DFT results

Formula & Symmetry & observed & Theory & Volume [Å³/atom] \\
\hline
ScBeSi & P4/nmm & - & DFT (r2SCAN) & 14.7 \\
Cd(IO$_3$)$_2$ & P2$_1$, No. 4 & Cd(IO3)2 (P212121): volume 15.86 Å³/atom (diffraction) & DFT (r2SCAN) & 16.2 \\
CaLaPb & I4/mmm, No. 139 & - & DFT-PBEsol & 32.8 \\
Sc$_2$(CN$_2$)$_3$ & C2/m, No. 12 & - & DFT (r2SCAN) & 13.7 \\
Ag$_2$BaSiSe$_4$ & I222, No. 23 & - & DFT (r2SCAN) & 26.5 \\
KLa$_5$Ti$_5$O$_{18}$ & R3, No. 146 & - & DFT (r2SCAN) & 12.2 \\
Ga$_2$BO$_3$(BO$_3$) & P1, No. 1 & Ga2BO3(BO3) (R-3c): volume 8.53 Å³/atom (100 K, diffraction) & DFT (r2SCAN) & 13.8 \\
cubic antiperovskite Ba$_3$BiN & - & - & r²SCAN+rVV10 & 33.5 \\
La$_2$NiPt & Amm2, No. 38 & - & DFT (r2SCAN) & 24.2 \\
wurtsalt ZnZrN$_2$ & - & - & DFT (r2SCAN) & 12.3 \\
Y$_4$PdAg$_3$ & Im$\bar{3}$m, No. 229 & - & DFT (r2SCAN) & 23.2 \\
KOH & P2$_1$/c, No. 14 & volume 14.04 Å³/atom (diffraction) & DFT (r2SCAN) & 13.6 \\
K$_3$TlF$_4$ & Pm$\bar{3}$m, No. 221 & - & hybrid DFT (HSE06) & 20.3 \\
NaNb2Te4 & P3m1 & - & vdW-DF3-opt2 & 26.9 \\
RbNaSiO$_3$ & Pc, No. 7 & - & DFT (r2SCAN) & 15.1 \\
ZnScGaO$_4$ & R3m, No. 160 & - & hybrid DFT (HSE06) & 11.3 \\
Be2Os(CN)6 & P-3m1 & - & r²SCAN+rVV10 & 17.1 \\
LiMg$_2$Cd & Fm$\bar{3}$m, No. 225 & - & DFT (r2SCAN) & 19.8 \\
NaBaP & P6$_3$/mmc, No. 194 & NaBaP (P-62m): volume 28.37 Å³/atom (diffraction) & r²SCAN+rVV10 & 28.1 \\
YbRh$_2$Ge$_2$ & I4/mmm, No. 139 & - & DFT (r2SCAN) & 17.5 \\
SnICl & Pnma, No. 62 & - & r²SCAN+rVV10 & 31.6 \\
AlUO$_3$ & Pm$\bar{3}$m, No. 221 & - & r²SCAN+U & 10.7 \\
Nb5B6 & Cmmm & - & DFT (r2SCAN) & 10.8 \\
CdTc$_2$O$_6$S$_2$ & P$\bar{3}$m1, No. 164 & - & DFT (r2SCAN) & 20.6 \\